ZnCd<sub>2</sub>Te<sub>3</sub> (space group Cc)
functional: HSE
atomic volume: 33.1 Å³/atom

RhNi<sub>36</sub>Zn<sub>3</sub>O<sub>40</sub> (space group P-1)
functional: r2SCANh
remark: the magnetic order is undecided
magnetic moment per atom: 0.09 μ_B/atom

AlNaP<sub>2</sub>S<sub>6</sub> (space group Fdd2)
functional: HSE
calculated minimum direct band gap: 3.78 eV

SnRh<sub>4</sub>Ti<sub>4</sub>Sb<sub>3</sub> (space group P-43m), compare: mixture
functional: PBEsol against the same mixture relaxed again
energy above the competing phase assemblage at the GGA-PBEsol level: 23 meV/atom

In<sub>32</sub>C (space group Pm-3m), no spin
functional: r²SCAN
ρ: 7.23 g/cc
cohesive energy (E<sub>coh</sub>): 2.46 eV atom⁻¹
total DOS at the Fermi energy: 0.432 per eV per atom

CaScTi(PO4)3 (space group R3c)
functional: r2SCAN+U
magnetic moment per atom: 0.00 μ_B/atom

SrNi3Sb2 (space group C2/m)
functional: r²SCAN
remark: the magnetic order is undecided
magnetic moment per atom: 0.00 μ_B/atom

SnGa<sub>4</sub>Sb<sub>2</sub>Se (space group I-42m)
functional: r2SCAN+rVV10
elongation of the Wulff polyhedron: 1.13
ECS flatness: 1
percentage of total facet area from the dominant form in the equilibrium morphology: 40 %
area-averaged γ of the equilibrium crystal shape (ECS): 0.68 J m⁻²
formation energy of a 5 nm nanoparticle: -0.080 eV atom⁻¹
degree of sphericity of the equilibrium crystal habit: 0.96

α-Ta<sub>2</sub>C
functional: GGA-PBEsol
atomic volume: 13.6 Å³/atom
measured: volume 13.77 Å³/atom (293 K, diffraction)

orthorhombic ScLaO<sub>3</sub> (space group Pnma)
functional: HSE
atomic volume: 13.2 Å³/atom
measured: volume 13.31 Å³/atom (diffraction)

Sn<sub>7</sub>HfBa<sub>8</sub>O<sub>24</sub> (space group I4/mmm)
functional: r²SCAN
shear modulus: 103 GPa
elastic modulus: 254 GPa

AgGePS (space group Pca2<sub>1</sub>)
functional: the study of doping limits (r2SCAN+rVV10, against HSE06's band edges)
n-type pinning energy below the CBM: 0.39 eV

NaPd3Si2 (space group Imm2)
functional: r²SCAN
shear modulus: 52 GPa
elastic modulus: 135 GPa

SnK<sub>2</sub>Te<sub>5</sub> (space group I4/mcm)
functional: r2SCAN+rVV10
magnetic moment per atom: 0.00 μ_B/atom

hexagonal perovskite Ta<sub>4</sub>Ba<sub>5</sub>O<sub>15</sub>
functional: r²SCAN
B<sub>0</sub>: 127 GPa

RhRu (space group P-6m2), dilute Cu impurity
functional: r²SCAN
solution enthalpy ΔH<sub>sol</sub> of copper: 0.28 eV
solution enthalpy ΔH<sub>sol</sub> of Cu at the solid solubility limit: 0.28 eV
ΔV<sub>rel</sub>(Cu): -1.3 Å³
heat of solution at saturation minus that from the element: 0.00 eV

Al<sub>2</sub>Ir<sub>2</sub>La (space group P4/nmm)
functional: r²SCAN
atomic volume: 18.9 Å³/atom

Ga<sub>5</sub>Sc<sub>3</sub> (space group Pnma)
functional: r2SCAN+rVV10
ρ: 5.62 g/cc
energy relative to competing phases: -17 meV/atom
cohesive energy (E<sub>coh</sub>): 4.15 eV atom⁻¹
total DOS at the Fermi energy: 0.46 per eV per atom

SrCdGa3 (space group I-4m2)
functional: r2SCAN+rVV10
elongation of the Wulff polyhedron: 1.08
ECS flatness: 1
percentage of total facet area from the dominant form in the equilibrium morphology: 42 %
area-averaged γ of the equilibrium crystal shape (ECS): 0.97 J m⁻²
formation energy of a 5 nm nanoparticle: -0.275 eV atom⁻¹
degree of sphericity of the equilibrium crystal habit: 0.96

Zr4Cu2In5 (space group C2/m), (510) surface
functional: r²SCAN
surface energy: 1.19 J m⁻²

Ga<sub>2</sub>FeMn (space group P4/mmm), (111) surface plane
functional: r²SCAN
surface energy: 1.27 J m⁻²

full-Heusler SnZrCo<sub>2</sub>
functional: r²SCAN
B<sub>0</sub>: 162 GPa

PtSbTe (space group P213)
functional: GGA-PBEsol
formation energy: -0.42 eV atom⁻¹

DySbTe<sub>2</sub>Se (space group R3m)
functional: HSE
remark: 4f levels left out
calculated minimum direct band gap: 0.58 eV

Bi2In3S7 (space group C2/m)
functional: r2SCAN+rVV10
atomic volume: 24.6 Å³/atom

Pd<sub>13</sub>B<sub>2</sub> (space group P-1), (011) surface plane
functional: RPBE
surface energy: 1.19 J m⁻²

InBi<sub>3</sub>S<sub>6</sub> (space group P2<sub>1</sub>/m)
functional: r2SCAN+rVV10
ρ: 6.33 g/cc
energy relative to competing phases: 45 meV/atom
cohesive energy (E<sub>coh</sub>): 3.37 eV atom⁻¹

ordered BeTe<sub>0.75</sub>Se<sub>0.25</sub> (space group P-4m2)
functional: r²SCAN
B<sub>0</sub>: 63 GPa

GeSbSe (space group C2/m)
functional: G₀W₀@r2SCAN (with r2SCAN's spin-orbit coupling added)
calculated spin-orbit-corrected G0W0 minimum direct gap: 1.23 eV
calculated difference between the direct and fundamental band gaps (G0W0+SOC): 0.52 eV

perovskite TaSrO<sub>2</sub>N
functional: r²SCAN
formation energy: -2.63 eV atom⁻¹

NbMnSe<sub>5</sub> (space group P2<sub>1</sub>/m)
functional: r2SCAN+rVV10
barrier height for layer gliding: 4.21 meV Å⁻²
interlayer sliding barrier (at the harder gap if there are two): 4.21 meV Å⁻²

BiAsTeSe<sub>2</sub> (space group R3m)
functional: vdW-DF3-opt2
ρ: 6.88 g/cc
energy relative to competing phases: 4 meV/atom